- zinc-blende GaAs (F-43m): DFT-PBEsol νH 0.242, calculated Vickers hardness (empirical relation) 6.520 GPa, polycrystalline longitudinal elastic wave velocity vl 4.896 km/s, polycrystalline transverse sound velocity 2.857 km/s, θD from the mean sound velocity 333.2 K [measured: Poisson's ratio 0.24, Knoop hardness 7.35 GPa (Knoop microindentation), longitudinal speed of sound 5.09 km/s (298 K), transverse speed of sound 3.35 km/s (single crystal, 300 K, piezoelectrically active shear mode), Debye temperature 360 K (zinc blende, calorimetric)]
- trigonal TiNb2MoN4 (P3m1), -1% biaxial strain in the (11-20) plane: DFT-PBEsol density of states N(E) averaged over approximately EF ± 0.2 eV 0.388 states/eV per atom, energy relative to the unstrained structure 4.345 meV atom⁻¹, mean in-plane stress (negative in compression) -6.942 GPa
- Janus SnSSe, +0.8% biaxial strain in the (0001) plane: PBEsol+D3(BJ) calculated direct band gap 0.930 eV
- zinc-blende gallium nitride: DFT-PBE calculated direct band gap 1.573 eV [measured: band gap 3.3 eV (zincblende, 0 K)]
- tetragonal TiNiSi2 (P4/mmm): PET-OMat-S (machine-learned potential) G_Hill 51.48 GPa, modulus of elasticity (Hill average) 138.0 GPa, single-crystal elastic constant C11 188.1 GPa, single-crystal elastic constant C12 138.7 GPa, single-crystal elastic constant C13 107.7 GPa, single-crystal elastic constant C33 214.1 GPa
- tetragonal Ta3TiVC5 (I4mm), +2.25% uniaxial strain along [001], other dimensions held: DFT-PBE density of states N(E) averaged over approximately EF ± 0.2 eV 0.426 states/eV per atom, energy relative to the unstrained structure 10.04 meV atom⁻¹, axial stress under uniaxial loading (tensile positive) 12.86 GPa
- MnFe3Ge8 (C222), -2% uniaxial strain along [010]: DFT (LDA) net magnetic moment μ 0.31 μ_B/atom
- tetragonal Na6O2ClI (P4/mmm): MACE-MPA-0 (machine-learned potential) incompressibility 29 GPa
- rhombohedral HgAsSe2 (R-3m), on the lattice of HgSbSe2: DFT-PBE average nearest-neighbor distance ⟨dNN⟩ 2.913 Å, ⟨d⟩ from the As site to its 6 NNs 2.834 Å
- cubic HfNiSi (F-43m), -1.5% biaxial strain in the (001) plane: DFT (r2SCAN) direction-averaged hole mass mh (harmonic mean) 0.617 m_0
- Mg2Cd2I5Cl3, sheet, +1% biaxial strain in its plane: hybrid DFT (HSE06) E_vac − E_CBM 3.54 eV
- WS2, sheet, +2% biaxial strain in its plane: DFT (r2SCAN) energy relative to the unstrained structure 13.36 meV atom⁻¹, average in-plane stress (tensile positive) 3.582 N/m
- trigonal HgAs2O6 (P-31m): r2SCAN+rVV10 (remark: without LO-TO splitting) highest Γ-point phonon frequency 744 cm^-1
- tetragonal ordered Sn0.5Si0.5Sb (P4/mmm): DFT-PBE density of states N(E) averaged over approximately EF ± 0.2 eV 0.554 states/eV per atom
- orthorhombic Ga4BiAs2Sb (Pmm2): DFT-PBEsol enthalpy of formation -0.13 eV atom⁻¹
- trigonal ZrTe2 (zirconium ditelluride) (P-3m1), +0.75% biaxial strain in the (0001) plane: PBE+D3(BJ) density of states N(E) averaged over approximately EF ± 0.2 eV 0.327 states/eV per atom, Fermi-surface average of vF 5.147 10⁵ m/s, energy relative to the unstrained structure 0.831 meV atom⁻¹, mean in-plane stress (negative in compression) 0.627 GPa
- MoS2, sheet, +0.8% uniaxial strain in its plane, at right angles to a shortest lattice vector: DFT-PBEsol min. optical phonon freq. at Γ (imag. as negative) 284.3 cm^-1
- W2TeSe3, sheet: DFT (r2SCAN) (remark: without LO-TO splitting) highest Γ-point phonon frequency 294 cm^-1
- orthorhombic ReTiMo2Te8 (Pmm2), +1.12% shear strain between [100] and [010]: DFT-PBEsol density of states N(E) averaged over approximately EF ± 0.4 eV 0.584 states/eV per atom
- orthorhombic MgCuPCl (Pmm2): DFT-PBE density of states N(E) averaged over approximately EF ± 0.2 eV 0.256 states/eV per atom, Fermi-surface average of vF 4.696 10⁵ m/s
- hexagonal NbWAl (P-6m2): DFT-PBEsol min. optical phonon freq. at Γ (imag. as negative) -218.5 cm^-1
- 6H-silicon carbide, +1.5% biaxial strain in the (0001) plane: SevenNet-l3i5 (machine-learned potential) energy relative to the unstrained structure 7.154 meV atom⁻¹, mean in-plane stress (negative in compression) 7.145 GPa
- tetragonal ThPd2Si2 (I4/mmm), +2.4% biaxial strain in the (001) plane, other dimensions held: SevenNet-l3i5 (machine-learned potential) (remark: without LO-TO splitting) highest Γ-point phonon frequency 378 cm^-1
- B1 zirconium carbide: DFT-PBEsol cell parameter a 4.669 Å, mass density 6.737 g/cm3, average nearest-neighbor distance ⟨dNN⟩ 2.334 Å [measured: a = 4.68 Å (fcc), density 6.7 g/cm³ (fcc)]